Calculated properties

- Li3WCl6 in Fm-3m: LAK computed band-gap energy 0.00 eV
- Hf2SSe3 in P3m1, -0.5% biaxial strain in the (0001) plane: GW (G0W0 from PBE) computed direct gap Eg,dir 2.041 eV; vs experiment: unstrained Hf2SSe3 (alloy, P-3m1): band gap 1.35 eV (300 K, optical absorption edge)
- CoNi2O6Te in R3, rhombohedral: DFT (PBE) largest local magnetic moment (spin contribution) 2.485 Bohr magnetons
- MgCdSSe in Pmm2, +1% uniaxial strain along [010], other dimensions held: HSE06@PBE computed direct gap Eg,dir 2.506 eV
- Ba2O6PbTi in P4/mmm, tetragonal: LAK computed band-gap energy 0.61 eV
- AsClCuGa in I212121, orthorhombic: PET-OMat-S (machine-learned potential) (remark: without LO-TO splitting) highest-frequency Γ mode without LO–TO splitting 290 cm^-1
- TiTaSi4 in F222: DFT-LDA V/N 13.8 Å³ per atom
- Cl4Pa in I41/amd, tetragonal: DFT (r2SCAN) largest local magnetic moment (spin contribution) 0.927 Bohr magnetons